Within r2SCAN, Tc<sub>3</sub>Ni<sub>7</sub> (C2/m, monoclinic) is found to have a shear modulus of 100 GPa and a Young's modulus of 261 GPa.
Within the study of adsorption in HSE06 (starting from r2SCAN+rVV10's structures), a (100)-oriented Ca<sub>2</sub>SnS<sub>4</sub> surface (Pnma, orthorhombic) is found to have an adsorption energy of H by HSE06 of 0.83 eV.
Experiment gives Ba2OTe (P4/nmm) a volume of 31.49 Å³/atom (200 K, diffraction). Ba<sub>2</sub>OTe (P4/nmm, tetragonal) was studied in r2SCAN+rVV10, where its volume equals 31.7 Å³ per atom.
CaPt<sub>2</sub>Zn<sub>2</sub> (I4/mmm, tetragonal) was studied in r2SCAN+rVV10, where its density equals 10.29 g/cm³, its energy above competing phases equals 44 meV/atom, its cohesive energy equals 4.30 eV/atom and its states at Fermi level equals 0.30 per eV per atom.
The (012) surface of CrP2O7 (P21) was studied in r2SCAN+rVV10 (remark: may be polar), where its surface energy equals 1.06 J/m².
Within r2SCAN, a (011)-oriented YSc<sub>2</sub>Mg<sub>2</sub> surface (Cmcm, orthorhombic) is found to have a surface energy of 1.10 J/m².
Within r2SCAN, a (10-1)-oriented CuMg<sub>5</sub>O<sub>6</sub> surface (C2/m, monoclinic) (remark: on (10−1), next to Cu and O) is found to have a barrier to splitting adsorbed H2 in r2SCAN of 0.97 eV, a barrier to splitting gaseous H2 in r2SCAN of 0.902 eV, an energy of H2's fragments side by side in r2SCAN of 0.53 eV and a transition-state energy for splitting H2 in r2SCAN of 0.90 eV.
Within r2SCAN, Zn<sub>2</sub>SnGeN<sub>4</sub> (Pmn2<sub>1</sub>, orthorhombic) is found to have a bulk modulus of 169 GPa.
Within r2SCAN+rVV10, Bi<sub>2</sub>Ge<sub>2</sub>S<sub>5</sub> (P-3m1, trigonal) is found to have a shear modulus of 27 GPa and a Young's modulus of 67 GPa.
Within r2SCAN, NiTaO<sub>4</sub> (P2/c, monoclinic) (remark: the magnetic order is undecided) is found to have a net moment of 0.17 μB per atom.
Within band alignment (HSE06, as a correction to r2SCAN), a (100)-oriented TlAgV<sub>2</sub>O<sub>6</sub> surface (C2/c, monoclinic) (against: SiC) (remark: about 2.0 eV more on a face of like energy) is found to have a barrier for holes from cubic SiC by HSE06 of -0.03 eV.
a (210)-oriented CuInAl<sub>4</sub>S<sub>8</sub> surface (F-43m, cubic) was studied in r2SCAN, where its surface energy equals 0.56 J/m².
a (111)-oriented MgAu<sub>5</sub>Ga surface (P4/mmm, tetragonal) was studied in r2SCAN, where its work function equals 4.67 eV.
As measured, Li2ZnSiS4 (orthorhombic) has a band gap of 3.9 eV. Li<sub>2</sub>ZnSiS<sub>4</sub> (Pna2<sub>1</sub>, orthorhombic) was studied in HISS, where its calculated band gap by HISS equals 5.17 eV and its calculated excess of the least direct gap over the band gap by HISS equals 0.00 eV.
Within r2SCAN+rVV10, KC<sub>3</sub>O<sub>4</sub>N<sub>3</sub> (C2/c, monoclinic) is found to have an energy of formation of -0.55 eV per atom.
Within an optimally tuned hybrid (PBE-based), chalcopyrite CuBS<sub>2</sub> is found to have a tuned share of exact exchange at short range of 24.7 % and a spread of the Wannier function that it's tuned on of 3.59 Å².
Experiment gives NdFeO3 (Pnma) a formation enthalpy of -1362 kJ/mol, or -2.824 eV/atom (298.15 K). Within r2SCANh, NdFeO<sub>3</sub> (Pnma, orthorhombic) is found to have an energy of formation of -2.84 eV per atom.
Within HSE06, BaMg<sub>3</sub>O<sub>4</sub> (Pm-3m, cubic) is found to have a calculated band gap of 1.61 eV.
a (100)-oriented Ag<sub>2</sub>MgGeO<sub>4</sub> surface (I-4, tetragonal) was studied in r2SCAN+rVV10, where its semilocal electron affinity equals 5.90 eV and its semilocal ionisation energy equals 6.66 eV.
PrBi<sub>7</sub>In<sub>8</sub>O<sub>24</sub> (P1, triclinic) was studied in r2SCANh (remark: 4f levels left out), where its calculated band gap with spin-orbit coupling equals 3.75 eV.
GaSe2 (P-1) was studied in r2SCAN+D4, where its bulk modulus equals 22 GPa.
Within r2SCAN, Ni7Si (Fm-3m) is found to have a largest atomic moment of 0.88 μB, a magnetisation of 0.52 T, a size of the spin polarisation at Fermi level of 64 % and a lead of parallel spins over the best other order of 32 meV per magnetic atom.
Within r2SCAN+U, Mo2O(PO4)2 (Pnma) is found to have an energy of formation of -2.23 eV per atom.
Within the study of adsorption in HSE06 (starting from r2SCAN's structures), a (100)-oriented AgPSe surface (Pnma, orthorhombic) is found to have an adsorption energy of H by HSE06 of 0.73 eV.
CuRh2Se4 (Fd-3m) was studied in r2SCAN, where its volume equals 19.5 Å³ per atom.
a (10-17)-oriented PdAg<sub>6</sub> surface (R-3m, rhombohedral) was studied in r2SCAN, where its work function equals 4.39 eV.
Within r2SCAN+rVV10, Hg<sub>3</sub>ZnTe<sub>4</sub> (I-42m, tetragonal) is found to have a shear modulus of 16 GPa and a Young's modulus of 42 GPa.
Within PBEsol, Heusler Au2ZrIn (Fm-3m) is found to have a shear modulus of 29 GPa and a Young's modulus of 82 GPa.
Mn<sub>4</sub>Fe<sub>2</sub>Ga<sub>3</sub> (P-3m1, trigonal) was studied in r2SCAN (remark: 48% if the elements aren't told apart), where its share of the equilibrium shape on its main form of face equals 32 %.
Within the study of a defect in HSE06 (with r2SCAN's lattice and size correction), a F<sub>O</sub> center in fergusonite YNbO<sub>4</sub> (C2/c, monoclinic) is found to have a defect's donor level by HSE06, below the conduction-band bottom of 1.37 eV, a defect's acceptor level by HSE06, above the valence-band top of 4.70 eV and a defect's deepest level by HSE06, from the nearer band edge of 1.37 eV.
Within r2SCAN+rVV10, Nb2PdSe6 (C2/m) is found to have an energy of formation of -0.81 eV per atom.
Within HSE06, Zn<sub>3</sub>TeS<sub>2</sub> (Cc, monoclinic) is found to have a calculated band gap of 2.58 eV.